Simulation summary

Calculations on Al5GaP6 (P31m) with DFT-PBE yield a lattice constant a of 6.732 Å, a lattice constant c of 6.386 Å, a density of 2.587 g/cm³, a mean distance to the nearest neighbour of 2.382 Å, a shortest distance from P to its first shell of neighbours of 2.380 Å and a longest distance from P to its first shell of neighbours of 2.395 Å.
Calculations on In6P3As2Sb (P3m1, trigonal) with DFT-PBEsol yield a lattice constant a of 4.280 Å, a lattice constant c of 21.04 Å, a density of 5.241 g/cm³, a mean distance to the nearest neighbour of 2.588 Å, a shortest distance from P to its first shell of neighbours of 2.533 Å and a longest distance from P to its first shell of neighbours of 2.593 Å.
With DFT (r2SCAN), we obtain for RbPbI2Br (Pmmm, orthorhombic) (at 1.5 GPa) a lattice constant a of 4.363 Å, a lattice constant b of 5.714 Å, a lattice constant c of 8.340 Å, a density of 5.002 g/cm³, a mean distance to the nearest neighbour of 3.230 Å and a shortest distance from Pb to its first shell of neighbours of 2.857 Å.
With DFT-PBEsol, we obtain for Sn2GePb5 (P3m1, trigonal) (-1.5% uniaxial strain along [0001]) a lattice constant a of 4.726 Å, a lattice constant c of 30.48 Å, a density of 7.583 g/cm³, a mean distance to the nearest neighbour of 2.841 Å, a shortest distance from Ge to its first shell of neighbours of 2.741 Å and a longest distance from Ge to its first shell of neighbours of 2.810 Å.
With DFT-PBEsol, we obtain for ordered CdS0.6Se0.4 (R3m, rhombohedral) (+3% biaxial strain in the (0001) plane) a lattice constant a of 4.320 Å, a lattice constant c of 50.10 Å, a density of 5.021 g/cm³, a mean distance to the nearest neighbour of 2.567 Å, a shortest distance from Cd to its first shell of neighbours of 2.534 Å and a longest distance from Cd to its first shell of neighbours of 2.646 Å.
As measured, Ta3Si (P42/n) has a = 10.19, c = 5.17 Å (Ti3P type) and a density of 14.11 g/cm³ (PTi3 type). With DFT (r2SCAN), we obtain for Ta3Si (P42/n) a lattice constant a of 10.17 Å, a lattice constant c of 5.191 Å, a density of 14.12 g/cm³, a mean distance to the nearest neighbour of 2.575 Å, a shortest distance from Ta to its first shell of neighbours of 2.567 Å and a longest distance from Ta to its first shell of neighbours of 3.218 Å.
Calculations on Ag2Sn3 (P-3m1, trigonal) (-3% uniaxial strain along [11-20]) with DFT-PBE yield a lattice constant a of 4.708 Å, a lattice constant c of 6.735 Å, a density of 7.547 g/cm³, a mean distance to the nearest neighbour of 2.907 Å, a shortest distance from Sn to its first shell of neighbours of 2.889 Å and a longest distance from Sn to its first shell of neighbours of 3.729 Å.
In the lab, MgGeN2 (Pna21) shows a density of 4.41 g/cm³ (X-ray density, X-ray powder diffraction). With DFT-PBE, we obtain for magnesium germanium nitride (R3m, rhombohedral) a lattice constant a of 3.234 Å, a lattice constant c of 16.33 Å, a density of 4.208 g/cm³, a mean distance to the nearest neighbour of 1.893 Å, a shortest distance from Mg to its first shell of neighbours of 2.008 Å and a longest distance from Mg to its first shell of neighbours of 2.164 Å.
Calculations on BaCuPbO4 (I4mm) with DFT-PBEsol yield a lattice constant a of 3.907 Å, a lattice constant c of 12.56 Å, a density of 8.178 g/cm³, a mean distance to the nearest neighbour of 2.104 Å, a shortest distance from Ba to its first shell of neighbours of 2.535 Å and a longest distance from Ba to its first shell of neighbours of 2.781 Å.
In experiments on MnV2O6 (C2/m), a = 9.301, b = 3.532, c = 6.752 Å (powder XRD, on the paper's own axes). Calculations on brannerite-type manganese metavanadate (C2/m, monoclinic) (-1% biaxial strain in the (010) plane) with DFT-PBEsol yield a lattice constant a of 9.174 Å, a lattice constant b of 3.519 Å, a lattice constant c of 6.493 Å, a density of 4.375 g/cm³, a mean distance to the nearest neighbour of 1.762 Å and a shortest distance from Mn to its first shell of neighbours of 1.962 Å.
In the lab, unstrained InSb (F-43m) shows a = 6.46 Å and a density of 5.78 g/cm³ (300 K). With DFT (r2SCAN), we obtain for indium antimonide (+1% uniaxial strain along [111]) a lattice constant a of 6.569 Å, a density of 5.544 g/cm³, a mean distance to the nearest neighbour of 2.842 Å, a shortest distance from In to its first shell of neighbours of 2.842 Å, a longest distance from In to its first shell of neighbours of 2.852 Å and a mean transverse strain of -0.196 %.
With DFT (r2SCAN), we obtain for WMoN2 (Pmm2) (+0.75% uniaxial strain along [010]) a lattice constant a of 2.854 Å, a lattice constant b of 2.895 Å, a lattice constant c of 4.953 Å, a density of 12.49 g/cm³, a mean distance to the nearest neighbour of 2.174 Å and a shortest distance from W to its first shell of neighbours of 2.156 Å.
Calculations on ThRu3Si2 (P6/mmm) (+3% biaxial strain in the (11-20) plane) with DFT (r2SCAN) yield a lattice constant a of 5.737 Å, a lattice constant c of 3.667 Å, a density of 9.667 g/cm³, a mean distance to the nearest neighbour of 2.578 Å, a shortest distance from Th to its first shell of neighbours of 3.229 Å and a longest distance from Th to its first shell of neighbours of 3.667 Å.
Calculations on Ti3CoPd2Ge3 (Amm2) (+0.5% uniaxial strain along [100]) with DFT-PBE yield a lattice constant a of 3.751 Å, a lattice constant b of 11.45 Å, a lattice constant c of 6.371 Å, a density of 7.690 g/cm³, a mean distance to the nearest neighbour of 2.495 Å and a shortest distance from Pd to its first shell of neighbours of 2.498 Å.
Calculations on Li8VO6 (R-3) (at 2.5 GPa) with DFT (r2SCAN) yield a lattice constant a of 5.285 Å, a lattice constant c of 14.68 Å, a density of 2.840 g/cm³, a mean distance to the nearest neighbour of 1.901 Å and a mean distance from the V site to its 6 nearest neighbours of 1.973 Å.
Calculations on NbVSi2 (Pmmm) with DFT-PBE yield a lattice constant a of 3.419 Å, a lattice constant b of 3.797 Å, a lattice constant c of 4.474 Å, a density of 5.719 g/cm³ and a mean distance to the nearest neighbour of 2.555 Å.